DFT (r2SCAN) gives KCr5Te8 (C2/m) a calculated E_gap of 0.00 eV.
In experiments on CuFeO2 (R-3m), the bulk modulus is 148 GPa (powder, high-pressure X-ray diffraction). r²SCAN+U gives delafossite cuprous ferrite a bulk modulus B of 161 GPa.
DFT (r2SCAN) gives Ni6AuZnN2 (Fm-3m, cubic) a density of 10.00 g/cm3, a decomposition energy (negative if stable) of 4 meV per atom, an E_coh per atom of 4.34 eV per atom and an electronic density of states at the Fermi level N(E_F) of 0.82 per eV per atom.
r²SCAN+D4 gives RhSCl (P-3m1, trigonal) a calculated E_gap of 0.81 eV.
Experimentally, NaNO3 (R-3c) has a cohesive energy of 1795.4 kJ/mol (298 K). Experimentally, NaNO3 (nitratite, R-3c) has a density of 2.266 g/cm³. DFT (r2SCAN) gives sodium nitrate (C2221, orthorhombic) a density of 2.18 g/cm3, a decomposition energy (negative if stable) of 64 meV per atom and an E_coh per atom of 3.81 eV per atom.
DFT (r2SCAN) gives Pd2CuAl (P4/mmm) an atomic volume of 13.6 Å³ per atom.
DFT (PBE) gives Rh2Pt6B (Fm-3m, cubic) an atomic volume of 14.7 Å³ per atom.
the Hubbard-I limit (on PBEsol, with multiplets scaled to measurement) gives L21 SmCu2In a position of the empty 4f level relative to E_F of 1.53 eV and a Hubbard-I lanthanide valency of 3.
r²SCAN+rVV10 gives La3BiS6 (P21/m, monoclinic) a magnetization M of 0.00 μB per atom.
rev-vdW-DF2 predicts that PbBiO2I (Cmcm) has a magnetization M of 0.00 μB per atom.
DFT (r2SCAN) predicts that NiZnB (Cmcm, orthorhombic) has an atomic volume of 9.9 Å³ per atom.
DFT (r2SCAN) gives Ca2CrRuO6 (P21/m, monoclinic) a density of 4.97 g/cm3, a decomposition energy (negative if stable) of 21 meV per atom and an E_coh per atom of 5.51 eV per atom.
r²SCAN+rVV10 predicts that SrCr(BO3)2 (R-3) has a bulk modulus B of 126 GPa.
hybrid DFT (HSE06) gives weberite-type Nd3NbO7 (Cmcm, orthorhombic) (remark: 4f moments left out) a magnetization M of 0.00 μB per atom.
r²SCAN+rVV10 gives RbGaSnTe4 (P4/nbm) a formation energy from the elements of -0.56 eV per atom.
HSEsol gives SrThTe2 (P63/mmc) an atomic volume of 32.4 Å³ per atom.